DFT results

Formula; Space group; System; Theory; Remark; Highest zone-center phonon [cm-1]; measured
SnGe3Si8; P3m1; -; GFN1-xTB (tight binding); without LO-TO splitting; 451; -
MgPbSeTe; R3m; -; DFT-r2SCAN; without LO-TO splitting; 201; -
Na2SrSnI6; R3; -; DFT-r2SCAN; without LO-TO splitting; 144; -
W5Au; Cmmm; -; DFT-r2SCAN; without LO-TO splitting; 205; -
zinc-blende mercury selenide; F-43m; -; DFT-r2SCAN; without LO-TO splitting; 115; highest zone-centre phonon 132 cm⁻¹ (far-infrared reflectivity)
BaNi2Cd; R-3m; -; DFT-PBEsol; without LO-TO splitting; 231; -
CdSnPAs; I212121; -; PET-MAD-S 1.6 (machine-learned potential); without LO-TO splitting; 316; -
SrIrGe2; R-3m; +1.5% biaxial strain in the (0001) plane; DFT-PBEsol; without LO-TO splitting; 190; -
B3N2P; C222; -; PET-MAD-S 1.6 (machine-learned potential); without LO-TO splitting; 1121; -
NiAuTe2; R-3m; -; DFT-PBEsol; without LO-TO splitting; 193; -
wurtzite cadmium selenide; -; at 4 GPa; DFT-PBEsol; without LO-TO splitting; 207; -
Cu2HfSe3; P21/m; -; PET-OMat-S (machine-learned potential); without LO-TO splitting; 247; -
TaBiPbBaO6; Cm; -; DFT-PBEsol; without LO-TO splitting; 750; -
Al5P4As; I-4; at 1 GPa; DFT-r2SCAN; without LO-TO splitting; 443; -
PbZnTi2; P4/mmm; on the lattice of Ti2ZnGa; DFT-HSE06; without LO-TO splitting; 345; -
Au2Nb3; I4/mmm; +2.4% biaxial strain in the (001) plane, other dimensions held; DFT-PBEsol; without LO-TO splitting; 233; -